Q: What does r2SCAN+rVV10 give for Co2ZnB (C2/m)?
A: The elongation of the equilibrium shape is 1.04, the flatness of the equilibrium shape is 1.11, the share of the equilibrium shape on its main form of face is 21 %, the mean surface energy of the equilibrium shape is 2.404 J/m² and the formation energy of a 5 nm particle is 0.053 eV per atom.

Q: What does r²SCAN give for the (01-15) surface of Ba4SrHf5O15 (R-3m)?
A: The surface energy is 1.2 J/m2.

Task: estimate the r²SCAN result for Zn4O3S (I-42m).
Answer: volume 13 Å³/atom

Q: What does r²SCAN give for AgC3ON3(100) (Pbca)?
A: The surface energy is 0.2 J/m2.

Task: estimate the r²SCAN result for the (110) surface of BaCu2Ga3 (Cmcm) (remark: on the Ba side of (110), N next to Ba, H to Ba and Cu).
Answer: barrier to splitting adsorbed NH3 in r2SCAN 1.00 eV, barrier to splitting gaseous NH3 in r2SCAN 0.35 eV and transition-state energy for splitting NH3 in r2SCAN 0.349 eV

Experimentally, Rb2C2O4 (Pbam) has a volume of 16.09 Å³/atom (diffraction).
Q: What does r2SCAN+rVV10 give for β-Rb2C2O4?
A: The volume is 16 Å³/atom.

Task: estimate the r²SCAN result for a dilute Pb dopant in Ti2Ge3Si (C2221).
Answer: heat of solution of Pb 1.45 eV, heat of solution of Pb at saturation 1.45 eV and change of volume by one atom of Pb 14.5 Å³

Q: What does r2SCAN+rVV10 give for Mg2Al2Te2S3 (P-3m1)?
A: The bulk modulus is 36 GPa.

Q: What does r²SCAN give for an Al_i center in Zr5O2N5 (C2/m)?
A: The binding energy of one added Al atom is -3.05 eV, the voltage for one added Al atom is -1.02 V, the volume that one added Al atom takes up is 14.5 Å³ and the change of the cell's net moment with one Al atom added is 0.00 μB.

Q: What does r2SCANh give for CdZn15Ti16O48 (R3)?
A: The theoretical band gap is 4.2 eV.

Task: estimate the r2SCAN+U result for MgZn7Ni8O16 (R-3m).
Answer: density 6.65 g/cm³ and energy above competing phases 56 meV/atom

Q: What does r²SCAN give for olivine-type LiNiAsO4?
A: The density is 4.63 g/cm³, the energy above competing phases is 8 meV/atom and the cohesive energy is 4.53 eV/atom.

Task: estimate the r2SCAN+rVV10 result for a neutral V_Mg center in Mg3Ga2Se6 (R3) (Mg-rich chemical potentials).
Answer: defect formation energy 4.1 eV

Q: What does the study of adsorption in HSE06+D4 (starting from r2SCAN's structures) give for Ca2Pt7AlP3(116) (I-4m2)?
A: The adsorption energy of CO by HSE06+D4 is -1.88 eV.

Q: What does r²SCAN give for PrMg8Zn4 (I4/mmm)?
A: The bulk modulus is 52 GPa.

Q: What does r²SCAN give for CaCu5-type YFe5 (P6/mmm)?
A: The energy of formation is 0.0 eV/atom.